First-principles data

[r2SCAN+rVV10] Cl6Fr2RbYb [Fm-3m]: atomic volume = 36 Å³/atom
[r2SCAN] Au2BaLa [P2_1/m]: atomic volume = 30 Å³/atom
[r2SCAN] GaGeSn2 [I-42d]: atomic volume = 29 Å³/atom
[r2SCAN] InNa4S8Sc3 [R-3m]: atomic volume = 20 Å³/atom
[r2SCAN] La2Al2Ge [Cmcm]: atomic volume = 26 Å³/atom
[r2SCAN] SeTiZr [P4/nmm]: atomic volume = 20 Å³/atom
[r2SCAN] CaW2Si2C [P4/mmm]: atomic volume = 16 Å³/atom
[r2SCAN+U] Cr2O10P3 [P2_1/m]: atomic volume = 12 Å³/atom
[r2SCAN] Hf3OZr [Pm-3m]: atomic volume = 18 Å³/atom
[r2SCAN] CoFe2V [P4/mmm]: atomic volume = 12 Å³/atom
[r2SCAN] Mn3Nb2Si [P6_3/mmc]: atomic volume = 14 Å³/atom
[r2SCAN+rVV10] cotunnite-type PbBr2 [Pnma]: atomic volume = 30 Å³/atom [expt.: volume 30.34 Å³/atom (diffraction)]
[r2SCAN+U] K4O12Pu3Y [P-1]: atomic volume = 15 Å³/atom
[r2SCAN+U+rVV10] BrCl3V [P2_1/m]: atomic volume = 30 Å³/atom
[r2SCAN] MgNi2B2 [I4/mmm]: atomic volume = 10 Å³/atom
[r2SCAN+rVV10] C16H8F3NS3 [P-1]: atomic volume = 11 Å³/atom
[r2SCAN+U+rVV10] Br2FMnTl [P4/mmm]: atomic volume = 24 Å³/atom
[r2SCAN] Ba3O16PbS4 [Pm]: atomic volume = 14 Å³/atom
[r2SCAN+rVV10] Ba2ZnInN [P21/m]: atomic volume = 29 Å³/atom
[r2SCAN] MoPt6Rh2 [P4_2/mnm]: atomic volume = 15 Å³/atom
[r2SCAN] Ba12Pd6Rh [R-3]: atomic volume = 40 Å³/atom
[r2SCAN+U+rVV10] CdCl5FeRb [C2/c]: atomic volume = 28 Å³/atom
[r2SCAN+rVV10] C3H10Cl2N2O4 [P-1]: atomic volume = 9 Å³/atom [expt.: volume 9.76 Å³/atom (100 K, diffraction)]
[r2SCAN+rVV10] Bi5In7Sn [Cm]: atomic volume = 30 Å³/atom
[r2SCAN] AuFePd2 [R3m]: atomic volume = 15 Å³/atom
[r2SCAN+rVV10] RbLiNp2Te4 [Cmcm]: atomic volume = 35 Å³/atom
[r2SCAN] Ge4YZr [Amm2]: atomic volume = 20 Å³/atom
[r2SCAN] FeIr2Cu [C2/m]: atomic volume = 13 Å³/atom
[r2SCAN] TiPd5Al [P4/mmm]: atomic volume = 15 Å³/atom
[r2SCAN] K2BaThO4 [P2/m]: atomic volume = 20 Å³/atom
[r2SCAN+rVV10] AsBa2PSn [P2_1/m]: atomic volume = 32 Å³/atom
[r2SCAN] MgSiZn [F-43m]: atomic volume = 19 Å³/atom